{"compound": "AgAl4", "space_group": "R-3m", "method": "DFT (r2SCAN)", "net magnetic moment [μB/atom]": 0.00}
{"compound": "tetragonal Sn₃PdBa(103) surface", "space_group": "I4mm", "method": "DFT (r2SCAN)", "surface energy [J/m2]": 0.68}
{"compound": "cubic Al₃GaAs₄(100) surface", "space_group": "P4̄3m", "method": "DFT (r2SCAN)", "surface energy [J/m2]": 1.22}
{"compound": "triclinic potassium trithiostannate", "space_group": "P1̄", "method": "DFT (r2SCAN)", "net magnetic moment [μB/atom]": 0.00}
{"compound": "TiV2O6", "space_group": "Cm", "method": "r2SCAN+U", "density [g/cm³]": 4.15, "energy above competing phases [meV/atom]": 91}
{"compound": "hexagonal Ga₃CaBa₃", "space_group": "P6₃/mmc", "method": "DFT (r2SCAN)", "root-mean-square Fermi velocity [10⁵ m/s]": 2.64, "plasma frequency along a [eV]": 1.89, "plasma frequency along b [eV]": 1.89, "plasma frequency along c [eV]": 1.61}
{"compound": "tetragonal Sn₂TiO₄", "space_group": "P4₂/mbc", "method": "HSEsol", "calculated band gap [eV]": 1.89, "expt.": "band gap 1.5 eV (powder, surface photovoltage spectroscopy)"}
{"compound": "hexagonal GaRhTa", "space_group": "P6₃/mmc", "system": "spin-orbit: if heavy", "method": "Ziman's formula (on r2SCAN's electron-phonon coupling, with PBEsol's spin-orbit correction)", "rise of the phonon-limited resistivity with temperature at 300 K [% per K]": 0.354}
{"compound": "trigonal Zn₃MgSc₂(101̄3) surface", "space_group": "P3̄m1", "method": "DFT (r2SCAN)", "work function [eV]": 3.72}
{"compound": "tetragonal CdPr₂O₂", "space_group": "I4/mmm", "method": "DFT (r2SCAN)", "shear modulus [GPa]": 27, "Young's modulus [GPa]": 71}
{"compound": "chalcopyrite MgSiAs2", "space_group": "I-42d", "method": "DFT (r2SCAN)", "electronic permittivity by r2SCAN": 8.66}
{"compound": "orthorhombic NiScH₄", "space_group": "Cmc2₁", "method": "DFT (r2SCAN)", "London penetration depth without defects in r2SCAN, with any correction for spin-orbit coupling [nm]": 60, "coherence length without defects in r2SCAN, with any correction for spin-orbit coupling [nm]": 2778, "product of λ and the phonons' mean square energy in r2SCAN, with any correction for spin-orbit coupling [meV²]": 2169, "logarithmic mean energy of the phonons that couple [meV]": 43.0}
{"compound": "Zn3Hf2O7", "space_group": "Cmc21", "system": "temperature: 300", "method": "hybrid DFT (HSE06)", "lattice thermal conductivity along c at 300 K by the Boltzmann equation in HSE06 [W/(m K)]": 3.36}
{"compound": "cubic bismuth orthosilicate(211) surface", "space_group": "I4̄3d", "method": "r2SCAN+rVV10", "surface energy [J/m2]": 1.13}
{"compound": "hexagonal In₃MgTb₅", "space_group": "P6₃/mcm", "method": "DFT (r2SCAN)", "volume [Å³/atom]": 27.6}
{"compound": "rhombohedral Ag₃SbTe₃", "space_group": "R3̄", "method": "r2SCAN+rVV10", "shear modulus [GPa]": 18, "Young's modulus [GPa]": 47}
{"compound": "CuAu-I ordered InGaAs2", "space_group": "P-4m2", "method": "derived from AMSET without the carriers' screening of phonons (r2SCAN's bands fitted to HSE06's, with spin-orbit coupling), and from the phonons' Boltzmann equation (r2SCAN+rVV10)", "peak figure of merit with holes at 300 K for the calculated lattice": 0.023}
{"compound": "triclinic In₃ZnAsSe₄(010) surface", "space_group": "P1", "method": "r2SCAN+rVV10", "surface energy [J/m2]": 0.58}
{"compound": "monoclinic Sc₅As₂", "space_group": "C2/c", "method": "DFT (r2SCAN)", "remark": "the magnetic order is undecided", "net magnetic moment [μB/atom]": 0.21}
{"compound": "orthorhombic Pd₂Mg", "space_group": "Pnma", "method": "anisotropic Eliashberg theory in r2SCAN", "superconducting temperature by anisotropic Eliashberg theory in r2SCAN, with any correction for spin-orbit coupling [K]": 0.0}
{"compound": "tetragonal lanthanum oxytelluride", "space_group": "I4/mmm", "method": "DD-r2SCANH with spin-orbit coupling", "calculated band gap [eV]": 3.08}
{"compound": "rhombohedral molybdenum(III) oxide", "space_group": "R3̄c", "method": "r2SCAN+U", "shear modulus [GPa]": 59, "Young's modulus [GPa]": 161}
{"compound": "Bi3GeSe6", "space_group": "R3", "method": "rev-vdW-DF2", "volume [Å³/atom]": 29.4}
{"compound": "YAuPb", "space_group": "F-43m", "method": "DFT (r2SCAN)", "volume [Å³/atom]": 26.2, "expt.": "volume 25.39 Å³/atom (diffraction)"}
{"compound": "MgCd2Se3", "space_group": "Imm2", "method": "Boltzmann equation in r2SCAN+rVV10", "share of the lattice thermal conductivity that is tunnelling between modes at 300 K by the Boltzmann equation in r2SCAN [%]": 1.63, "ratio of the best direction's lattice thermal conductivity to the worst's at 300 K by the Boltzmann equation in r2SCAN": 1.33, "lattice thermal conductivity in its worst direction at 300 K by the Boltzmann equation in r2SCAN [W/(m K)]": 4.22, "mean width of the phonons, as a share of their frequency, at 300 K by the Boltzmann equation in r2SCAN [%]": 1.76, "mean lattice thermal conductivity in r2SCAN with dispersion forces at 300 K [W/(m K)]": 4.93}
{"compound": "half-Heusler SnPtTi", "space_group": "F4̄3m", "method": "hybrid DFT (HSE06)", "calculated least direct gap [eV]": 2.21, "calculated band gap with spin-orbit coupling [eV]": 1.27, "density [g/cm³]": 10.24, "energy above competing phases [meV/atom]": -257}
{"compound": "tetragonal BeZn₃S₄", "space_group": "I4̄2m", "method": "a fit to the RPA's screening (on r2SCAN's bands)", "inverse range of the screening [Å⁻¹]": 1.30}
{"compound": "Li3VO4", "space_group": "Pmn21", "system": "(120) surface", "method": "DFT (r2SCAN)", "surface energy [J/m2]": 0.56}
{"compound": "tetragonal lithium calcium germanate", "space_group": "I4̄2m", "method": "r2SCAN+rVV10", "formation energy [eV/atom]": -2.50}
{"compound": "monoclinic cadmium phosphate", "space_group": "P2₁/c", "method": "r2SCAN+rVV10", "formation energy [eV/atom]": -2.04}
{"compound": "chalcopyrite magnesium germanium phosphide", "system": "temperature: 600, bands: hse06, doping: 19", "method": "Boltzmann transport at a constant relaxation time (r2SCAN's bands fitted to HSE06's, with spin-orbit coupling)", "Seebeck coefficient with 10¹⁹ electrons per cm³ at 600 K from the bands alone [μV/K]": -372, "conductivity mass with 10¹⁹ electrons per cm³ at 600 K [mₑ]": 0.42, "complexity factor with 10¹⁹ electrons per cm³ at 600 K": 3.1, "peak power factor with electrons at 600 K for 10 fs [μW/(cm K²)]": 32.4, "peak power factor with electrons at 600 K for 10 fs along the best axis [μW/(cm K²)]": 38.0, "ratio of the best axis's peak power factor with electrons at 600 K to the worst axis's at that doping": 1.4}
{"compound": "trigonal SnAl₂Ga₃La₃O₁₄", "space_group": "P321", "method": "Meep, on r2SCAN with the gap of HSE06", "wire-grid extinction ratio at 193 nm [dB]": 5.9, "wire-grid transmittance at 193 nm [%]": 67}